First-principles data

[DFT (r2SCAN)] ordered InP₀.₇₅As₀.₂₅ (Cm), under biaxial strain of +1.5% in the (001) plane: calculated Eg (direct) = 0.640 eV
[PBEsol+D3] ordered CdSe₀.₅Te₀.₅ (P3m1) (remark: doubtful: it includes the strain energy of another functional's geometry): heat of formation = -0.40 eV atom⁻¹
[MACE-MPA-0+D3(BJ) (machine-learned potential)] As₄O₃S₃ (C2): volume = 20.6 Å3/atom
[AM05] ordered Ge₀.₂₅Si₀.₇₅O₂ (P3), under biaxial strain of -1.2% in the (0001) plane: volume = 15.5 Å3/atom
[BLYP] ZrTiO4 (P2/c), +2% biaxial strain in the (010) plane, other dimensions held (remark: doubtful): hole effective mass mh* harmonically averaged over directions = 1.780 m_e
[TPSS] Ti₂NbHfSi₄ (Pmm2), cell parameters taken from Ti₂NbVSi₄: density of states N(E) averaged over approximately EF ± 0.2 eV = 0.499 states/eV per atom
[DFT-PBE] CoNi₃B₂ (Fmm2), (001) plane strained biaxially by +1.5%, remaining dimensions unchanged: average nearest-neighbour interatomic distance = 2.141 Å, shortest bond length from B to its first coordination sphere = 2.132 Å, maximum first-shell bond length around boron = 2.167 Å
[LAK] ZrHf5C6 (C2/m): density of states N(E) averaged over approximately EF ± 0.4 eV = 0.116 states/eV per atom
[DFT-PBEsol] PdFe (P-6m2): volumetric mass density = 10.19 g cm⁻³, average nearest-neighbour interatomic distance = 2.634 Å, unit cell dimension a = 2.675 Å, length of lattice vector c = 4.268 Å, Pd-site bond length averaged over the 12 nearest neighbours = 2.655 Å
[DFT-PBE] BaCdBiF (P4/nmm), +1% uniaxial strain along [001]: strain energy per atom = 0.235 meV atom⁻¹, uniaxial tensile stress (negative in compression) = 0.257 GPa
[DFT (r2SCAN)] ordered HgSe₀.₈Te₀.₂ (I4̄m2), uniaxial strain ε = -2% along [001]: strain energy per atom = 0.751 meV atom⁻¹, uniaxial tensile stress (negative in compression) = -0.368 GPa
[RPBE] TiRuNiAl (P4mm) (remark: doubtful: it includes the strain energy of another functional's geometry): heat of formation = -0.62 eV atom⁻¹
[DFT-PBE] willemite-II Si₃N₄, under biaxial strain of -0.5% in the (111) plane: unit cell dimension a = 6.471 Å, volumetric mass density = 3.439 g cm⁻³, average nearest-neighbour interatomic distance = 1.750 Å, shortest bond length from N to its first coordination sphere = 1.749 Å, maximum first-shell bond length around nitrogen = 1.754 Å, out-of-plane strain normal to (111) = 0.214 %; vs observed: unstrained Si3N4 (phase not stated): density = 3.184 g/cm³
[PET-MAD-S 1.6 (machine-learned potential)] CsGeFI2 (P4/mmm): bulk modulus = 27 GPa
[DFT (r2SCAN)] Ti₃CuAl₂ (P2/m): density of states N(E) averaged over approximately EF ± 0.4 eV = 0.883 states/eV per atom
[SevenNet-0 (machine-learned potential)] La₆MgInC₂ (P4/mmm): elastic stiffness c44 = 15.62 GPa
[revPBE] KScSTe (Pmm2): heat of formation = -1.37 eV atom⁻¹
[PET-OMat-S (machine-learned potential)] wurtzite InP (remark: without LO-TO splitting): highest phonon wavenumber at q = 0 (without LO–TO splitting) = 313 cm-1; vs observed: InP (zinc blende, F-43m): highest zone-centre phonon = 302 cm⁻¹ (confocal micro-Raman)
[DFT-PBE] Y3AlO6 (Cm), +2.4% biaxial strain in the (001) plane: electron effective mass = 0.47 m_e
[PET-OMAD-S (machine-learned potential)] Na4AuTl3 (P-4m2) (remark: without LO-TO splitting): highest phonon wavenumber at q = 0 (without LO–TO splitting) = 191 cm-1
[DFT-PBEsol] Zr₅C₂N₃ (C2/m), uniaxial strain ε = +0.75% along [100]: volume = 12.2 Å3/atom
[PET-OMat-S (machine-learned potential)] Sb3N5 (Cmcm), +2.4% uniaxial strain along [001]: strain energy per atom = 5.652 meV atom⁻¹, uniaxial tensile stress (negative in compression) = 5.053 GPa
[DFT-PBEsol] beta-CsCrCl₃ (remark: not the ground state): volume = 27.0 Å3/atom; vs observed: CsCrCl3 (P63mc): volume = 28.38 Å³/atom (diffraction)
[PBE+D3(BJ)] AuInNCl (R3m): volumetric mass density = 8.535 g cm⁻³, average nearest-neighbour interatomic distance = 2.467 Å, unit cell dimension a = 3.502 Å, length of lattice vector c = 19.85 Å, Au-site bond length averaged over the 3 nearest neighbours = 2.663 Å